Calculated properties

* rutile VO2 (P42/mnm), +2% biaxial strain in the (001) plane: DFT-PBEsol DOS near E_F (about ±0.2 eV) 0.554 states/eV per atom, spin polarization ratio near the Fermi energy 72.15 %, largest atomic spin magnetic moment 0.974 Bohr magnetons, mean biaxial stress (tension positive) 8.298 GPa
* MgGe2SnO5 (P3m1, trigonal): optB88-vdW V/N 15.0 Å³ per atom
* 4H-SiC, biaxial ε_∥ = +2.4%, (0001) plane: GW (G0W0 from PBE) calculated band gap 2.92 eV [experiment: unstrained SiC (4H, P63mc): band gap 3.26 eV (300 K)]
* Mn2Au (I4/mmm, tetragonal): DFT-PBEsol (remark: not the ground state) crystallographic density D_x 11.75 g/cm3, average distance from each atom to its closest neighbor 2.662 Å, a-axis length 2.789 Å, c 11.15 Å, mean distance between the manganese site and the 12 closest atoms 2.721 Å [experiment: a = 3.328, c = 8.539 Å]